First-principles data

DD-RSH-CAM gives BeAl2Si2O8 (I41/acd, no. 142) a computed Eg of 9.86 eV.

r2SCAN meta-GGA predicts that RePt2 (Immm, no. 71) has a compression modulus of 332 GPa.

r2SCAN meta-GGA gives Si35C37 (P-4m2, no. 115) a compression modulus of 230 GPa.

r²SCAN+rVV10 gives InTaW8Se6S12 (P63/mmc) an area-weighted mean surface energy from the Wulff construction of 0.32 J/m2, a dominant facet family's share of the equilibrium crystal shape (ECS) area of 83 %, a Wulff shape flatness of 9.12 and an elongation of the Wulff polyhedron of 1.

r²SCAN+rVV10 gives ZnAlPSe (R3m, no. 160) a V/N of 21.3 Å^3/atom.

r²SCAN+rVV10, against HSE06's band edges gives H in an interstitial position in AlGe2As (Pmm2, no. 25) a donor energy level below the bottom of the conduction band of 0.49 eV, an acceptor ionization energy of 0.44 eV, an ionisation energy of the defect's deepest level with respect to the closer band edge of 0.44 eV and an E_f(H_i⁺, EF = E_VBM) of 1.29 eV.

r2SCAN meta-GGA predicts that KBa14GdSc16O40 (Pm, no. 6) has a crystallographic density Dx of 5.19 g/cc, a signed distance to the hull of all other phases (positive above) of 45 meV/atom and a cohesive energy of 6.34 eV atom⁻¹.

r2SCAN meta-GGA predicts that NaLa12Sn2VO24 (P1, no. 1) has a crystallographic density Dx of 5.91 g/cc, a signed distance to the hull of all other phases (positive above) of 61 meV/atom and a cohesive energy of 6.47 eV atom⁻¹.

r2SCAN meta-GGA gives Ti3Ir2O10 (Cmmm, no. 65) a V/N of 10.5 Å^3/atom.

r2SCAN meta-GGA gives Ca5Si2IF (I4/mcm, no. 140) a computed Eg (direct) of 0.14 eV.

r²SCAN+U gives CuCr2O4 (cupric chromite) (I41/amd, no. 141) a V/N of 10.2 Å^3/atom. Measurements on it find a volume of 10.10 Å³/atom (293 K, diffraction).

r²SCAN+rVV10 gives Li2CdSe2 (Pmn21, no. 31) a computed Eg of 2.11 eV.

r2SCAN meta-GGA gives AgCu3O4 (Pmmm) (remark: the magnetic order is undecided) a magnetic moment per atom of 0.00 Bohr magnetons per atom.

HSE06, as a correction to r²SCAN+rVV10 predicts that the (001) surface of Cs2KNa4SbTe2 (I4/mmm) has an IP_HSE06 of 2.04 eV and an EA (HSE06, most stable surface) of 0.04 eV.

r2SCAN meta-GGA predicts that La3SmNi4(001) (Pmm2, no. 25) (no spin) has a surface energy of 0.59 J/m2.

r²SCAN+rVV10 predicts that Cs2NbI4F2(103) (I4/mmm, no. 139) has a surface energy of 0.20 J/m2.